| compound | symmetry | measured | method | mean atomic volume [Å³/atom] |
|---|---|---|---|---|
| cubic Au1 Li2 Tl1 | Fm-3m, #225 | Au1 Li2 Tl1 (F-43m): volume = 17.56 Å³/atom (diffraction) | DFT-PBE | 18 |